Simulation summary

* cubic boron monoarsenide: rev-vdW-DF2 volume 13.9 Å^3/atom; vs lab value: volume 13.63 Å³/atom (diffraction)
* Ru4Ge3Si (No. 146), ε_biax = -1% in the (0001) plane: PBE volume 14.1 Å^3/atom